DFT results

trigonal SnMg2S3 in P3m1, no. 156 | PET-OMat-S (machine-learned potential) (remark: without LO-TO splitting) | ω_max(Γ) 342 cm⁻¹
hexagonal TaRuGe in P-6m2, no. 187 | HSE (remark: without LO-TO splitting) | ω_max(Γ) 278 cm⁻¹
tetragonal ordered Hf0.5Zr0.5O2 in P-4m2, no. 115, +1.2% (001) biaxial strain | GGA-PBEsol (remark: without LO-TO splitting) | ω_max(Γ) 644 cm⁻¹
Hf2AlC MAX phase in P63/mmc | PET-MAD-S 1.6 (machine-learned potential) (remark: without LO-TO splitting) | ω_max(Γ) 603 cm⁻¹
tetragonal NbRu4Al3 in P4/mmm, no. 123 | HISS (remark: without LO-TO splitting) | ω_max(Γ) 387 cm⁻¹
rhombohedral hexalithium uranate in R-3m, no. 166, +2% (0001) biaxial strain | r²SCAN (remark: without LO-TO splitting) | ω_max(Γ) 706 cm⁻¹
tetragonal Pb4ZnSeTe4 in I4/mmm, no. 139 | GGA-PBEsol (remark: without LO-TO splitting) | ω_max(Γ) 198 cm⁻¹
rhombohedral CS14 in R-3m, no. 166, under an applied pressure of 6 GPa | LDA (remark: without LO-TO splitting) | ω_max(Γ) 1541 cm⁻¹
monoclinic InGaAlSb3 in Cm, no. 8, -1.5% axial strain in the [001] direction | HSE (remark: without LO-TO splitting) | ω_max(Γ) 314 cm⁻¹
rhombohedral Ti3MoCu4 in R-3m, no. 166 | EAM (force field) (remark: without LO-TO splitting) | ω_max(Γ) 263 cm⁻¹
tetragonal MnNi12Ag3 in P4/mmm, no. 123 | PET-OMat-S (machine-learned potential) (remark: without LO-TO splitting) | ω_max(Γ) 271 cm⁻¹
trigonal Sr2ZnO3 in P-3m1, no. 164 | rigid-ion Morse (force field) (remark: without LO-TO splitting) | ω_max(Γ) 556 cm⁻¹
monoclinic Mg2Ge3ZnS6 in P2/m, no. 10 | PET-OMAD-S (machine-learned potential) (remark: without LO-TO splitting) | ω_max(Γ) 295 cm⁻¹
hexagonal HfMo6P4 in P-6m2, no. 187 | MACE-MPA-0 (machine-learned potential) (remark: without LO-TO splitting) | ω_max(Γ) 342 cm⁻¹
rhombohedral Ga2Al5Bi7 in R3m, no. 160 | PET-OMat-S (machine-learned potential) (remark: without LO-TO splitting) | ω_max(Γ) 281 cm⁻¹
monoclinic HfV2Te4 in Cm, no. 8 | MACE-MPA-0 (machine-learned potential) (remark: without LO-TO splitting) | ω_max(Γ) 195 cm⁻¹
orthorhombic carbon disulfide in Cmce, no. 64 | LDA (remark: doubtful: it relaxed to a cell whose proportions differ from the given one's by over 8%; without LO-TO splitting) | ω_max(Γ) 1554 cm⁻¹; vs expt.: highest zone-centre phonon 1530 cm⁻¹ (ATR infrared)
quaternary Heusler CrFeCoGe | GGA-PBEsol (remark: without LO-TO splitting) | ω_max(Γ) 260 cm⁻¹
tetragonal Au3Sn in I4/mmm, no. 139 | GGA-PBEsol (remark: without LO-TO splitting) | ω_max(Γ) 128 cm⁻¹
orthorhombic Cu2GeSSe2 in Cmc21, no. 36 | PET-MAD-S 1.6 (machine-learned potential) (remark: without LO-TO splitting) | ω_max(Γ) 311 cm⁻¹
orthorhombic NbMoPtAl5 in Pmm2, no. 25 | PET-OMAD-S (machine-learned potential) (remark: without LO-TO splitting) | ω_max(Γ) 375 cm⁻¹
tetragonal HfTaAg in P4/nmm, no. 129 | PET-OMAD-S (machine-learned potential) (remark: without LO-TO splitting) | ω_max(Γ) 164 cm⁻¹
trigonal Ca2TeCl2 in P-3m1, no. 164 | LDA (remark: without LO-TO splitting) | ω_max(Γ) 230 cm⁻¹
orthorhombic LiO2Br in Cmcm, no. 63 | rev-vdW-DF2 (remark: without LO-TO splitting) | ω_max(Γ) 678 cm⁻¹